DFT results

In5PAs4 (I-4m2, no. 119) by PET-OMat-S+D3(BJ) (machine-learned potential) -> volume 28.0 Å³ per atom
CaMg4Sc (P-6m2) by revPBE -> volume 26.3 Å³ per atom
Cr3B4 (Immm, no. 71), under biaxial strain of +3% in the (100) plane by PBEsol -> volume 8.1 Å³ per atom [lab value: unstrained Cr3B4 (Immm): volume 8.20 Å³/atom (diffraction)]
SnGe2SiO8 (Pm, no. 6) by MACE-MPA-0 (machine-learned potential) -> volume 10.0 Å³ per atom
ScTlF4 (P4/mmm, no. 123), +3% uniaxial strain parallel to [001] by PET-MAD-S 1.6 (machine-learned potential) -> volume 18.3 Å³ per atom
InCa3 (Fm-3m, no. 225) by LDA -> volume 30.0 Å³ per atom
Mg2TiSiO6 (R3), +2% uniaxial strain along [0001] by PBE -> volume 9.9 Å³ per atom
Mn4N (Pm-3m) by PET-OMat-S (machine-learned potential) -> volume 10.5 Å³ per atom [lab value: volume 11.57 Å³/atom (diffraction)]
WSTe (R3m) by rev-vdW-DF2 -> volume 21.5 Å³ per atom
Hg2STe (P-4m2), +1.5% uniaxial strain along [001] by PBEsol -> volume 29.9 Å³ per atom
AuScO3 (C2/c) by PBEsol -> volume 12.7 Å³ per atom
Ge4SSe3 (Pm, no. 6), +0.5% uniaxial strain parallel to [001] by rev-vdW-DF2 -> volume 22.9 Å³ per atom
Ta2CdLi2O7 (I4/mmm, no. 139) by MACE-MPA-0 (machine-learned potential) -> volume 12.2 Å³ per atom
Hf4N3 (I4/mmm, no. 139), under biaxial strain of +1% in the (001) plane by PBEsol -> volume 13.2 Å³ per atom
wurtzite SiGe by r²SCAN -> volume 21.4 Å³ per atom
Nb2Ti5C3N4 (R3m, no. 160) by r²SCAN -> volume 10.2 Å³ per atom
Au4Li12SO11 (Amm2, no. 38) by PBEsol -> volume 11.1 Å³ per atom
LaSc2S4I (P4/mmm) by r²SCAN -> volume 30.8 Å³ per atom
Nb2WMoS8 (Pmm2) by r2SCAN+D3(BJ) -> volume 18.7 Å³ per atom
TiGe3O8 (Immm, no. 71) by LDA -> volume 9.6 Å³ per atom
Re2W2S4TeSe3 (Pm, no. 6), under 0.5 GPa by PBE+D3(BJ) -> volume 18.8 Å³ per atom
MoB2 (molybdenum diboride) (P63/mmc, no. 194) by PET-OMat-S (machine-learned potential) -> volume 9.2 Å³ per atom [lab value: MoB2 (P6/mmm): volume 8.27 Å³/atom (diffraction)]
PtRh (R-3m, no. 166) by PBEsol -> volume 14.3 Å³ per atom
Ni4Pd8PtCo3 (R3m, no. 160), under 16 GPa by PBEsol -> volume 12.2 Å³ per atom
PdPtSe2S2 (P21/c, no. 14) by PBE (remark: doubtful: it relaxed to a cell whose proportions differ from the given one's by over 8%) -> volume 23.7 Å³ per atom
cubic perovskite barium zirconate by r²SCAN -> volume 14.9 Å³ per atom [lab value: volume 14.73 Å³/atom (diffraction)]
Ni4Al2BiSb (Pm), +1% uniaxial strain along [001] by PET-OMat-S (machine-learned potential) -> volume 15.4 Å³ per atom
Nb2SSe3 (P3m1) by PBE+D3(BJ) -> volume 20.6 Å³ per atom
Nb3Ti2C2N3 (Amm2, no. 38) by SevenNet-0 (machine-learned potential) -> volume 10.9 Å³ per atom
4H-silicon carbide (P63mc, no. 186), under biaxial strain of -1.2% in the (0001) plane by EDIP (force field) -> volume 10.2 Å³ per atom [lab value: unstrained SiC (R3m): volume 10.33 Å³/atom (diffraction)]
RuScP (P-62m, no. 189) by PBEsol -> volume 14.6 Å³ per atom
TiMnO4 (Cmmm) by PBE -> volume 10.0 Å³ per atom